Computed values

crystal & symmetry & functional & result & experimental value \\
\hline
CuAl2-type In$_2$Ag & - & PET-MAD-S 1.6 (machine-learned potential) & cell volume per atom 22.5 A^3/atom & volume 22.17 Å³/atom (diffraction) \\
rhombohedral RbBrCl$_2$ & R$\bar{3}$m, no. 166 & HSE & cell parameter a 6.175 Å; length of lattice vector c 11.71 Å; calculated density 3.045 g/cm³; mean NN distance 2.654 Å; average distance d$_{avg}$ from Rb to the 8 nearest atoms 3.561 Å & - \\